Calculated properties

Task: estimate the DFT (PBEsol) result for Ca8Pd5AuZn2 (Fmm2) (Fmm2 order with 33% unlike pairs).
Answer: mean atomic volume 23.6 Å^3/atom

Q: What does rev-vdW-DF2 give for OsCl4 (Cmmm) (+2% biaxial strain in the (001) plane)?
A: The mean atomic volume is 24.0 Å^3/atom.

Task: estimate the PET-OMAD-S (machine-learned potential) result for In4AlN3P2 (Cm).
Answer: mean atomic volume 17.6 Å^3/atom

Task: estimate the DFT (PBEsol) result for Nb3MoAl4 (Pmm2).
Answer: mean atomic volume 16.5 Å^3/atom

Q: What does DFT (PBEsol) give for LiNaBi2Te4 (Imma) (Imma order with 62% unlike pairs)?
A: The mean atomic volume is 29.9 Å^3/atom.

Q: What does r2SCAN meta-GGA give for Mg2HgZnS4 (Cm) (biaxially strained by +3% in the (010) plane)?
A: The mean atomic volume is 23.3 Å^3/atom.

Q: What does r2SCAN meta-GGA give for PtNi7 (P-6m2)?
A: The mean atomic volume is 11.3 Å^3/atom.

Task: estimate the rigid-ion Morse (force field) result for BaSr2O3 (Immm) (ordered variant in Immm).
Answer: mean atomic volume 18.3 Å^3/atom

Q: What does r2SCAN meta-GGA give for Pd2Pb (P6_3/mmc)?
A: The mean atomic volume is 18.0 Å^3/atom.

In the lab, C12H12O4 (C2/m) at ambient pressure shows a volume of 9.20 Å³/atom (293 K, diffraction).
Q: What does DFT-LDA give for C12H12O4 (C2/m) (under 1.5 GPa)?
A: The mean atomic volume is 7.4 Å^3/atom.

Task: estimate the HSE06 hybrid DFT result for InGa6As7 (R3).
Answer: mean atomic volume 23.7 Å^3/atom

Task: estimate the DFT (PBEsol) result for CrGa2 (P6/mmm).
Answer: mean atomic volume 14.5 Å^3/atom

Q: What does revTPSS give for ZrTiGe2Se2 (P4mm)?
A: The mean atomic volume is 17.9 Å^3/atom.

Q: What does DFT (PBEsol) give for ZrGa12 (Fm-3m)?
A: The mean atomic volume is 21.9 Å^3/atom.

Task: estimate the DFT (PBEsol) result for Hf3NbO8 (Cmmm).
Answer: mean atomic volume 10.6 Å^3/atom

Q: What does BEEF-vdW give for LaCoPb6 (P4/mmm)?
A: The mean atomic volume is 31.3 Å^3/atom.